Simulation summary

## AlPS2Te2 [#5], +3% biaxial strain in the (001) plane
PBE+D3 results
cell volume per atom: 31 Å³/atom

## Hf3Ti3N4O6 [#8], +2.4% biaxial strain in the (001) plane
r2SCAN results
lattice constant a: 10.33 angstrom
length of lattice vector b: 4.012 angstrom
cell parameter along the c axis: 10.09 angstrom
density: 6.600 g/cm³
avg. NN distance r_NN: 2.004 angstrom
minimum first-shell distance around Hf: 2.062 angstrom

## In2Ga3AlAs6 [Cm]
PBEsol results
ΔH_f: -0.3 eV per atom

## Ge4Si3C3 [#160], at 1.5 GPa
GFN1-xTB (tight binding) results
N(E) within ~0.2 eV of E_F: 0.399 states/eV per atom

## Ge2Bi2STe4 [Cm]
PET-OMAD-S (machine-learned potential) results
cell volume per atom: 30 Å³/atom

## titanium orthosilicate (TiSiO4) [#216], at 3 GPa
PBE results
conduction-band effective mass: 3.45 m0

## O3-NaCoO2 [R-3m], +0.8% uniaxial strain along [1-100]
PBEsol results
cell volume per atom: 9 Å³/atom

## Na2In2GeS6 [#9], +0.8% uniaxial strain along [001]
PET-MAD-S 1.6 (machine-learned potential) results
cell volume per atom: 26 Å³/atom
observed: unstrained Na2In2GeS6 (Cc): volume = 25.07 Å³/atom (293 K, diffraction)

## Cs3Sr [#221]
PBEsol results
ΔH_f: 0.1 eV per atom

## CdMnSe2 [#6]
rSCAN results
theoretical band gap E_g: 1.4 eV

## infinite-layer CaCuO2, +3.6% biaxial strain in the (001) plane
r2SCAN results
N(E) within ~0.2 eV of E_F: 0.188 states/eV per atom
mean Fermi velocity ⟨v_F⟩: 6.382 10⁵ m/s

## CrSSe [P2/m]
vdW-DF-C09 results
remark: doubtful
cell volume per atom: 17 Å³/atom

## ordered MoS1.5Se0.5 [#156], +0.5% uniaxial strain along [1-100]
GFN1-xTB (tight binding) results
remark: doubtful: it relaxed to a cell whose proportions differ from the given one's by over 8%
cell volume per atom: 19 Å³/atom

## LaSr4 [#166]
PET-OMAD-S (machine-learned potential) results
cell volume per atom: 47 Å³/atom

## InGaSb2 [P3m1]
r²SCAN+D4 results
remark: without LO-TO splitting
highest Γ-point phonon frequency: 210 cm^-1

## Li2CuCl3 [#164]
PBEsol results
static dielectric constant κ: 21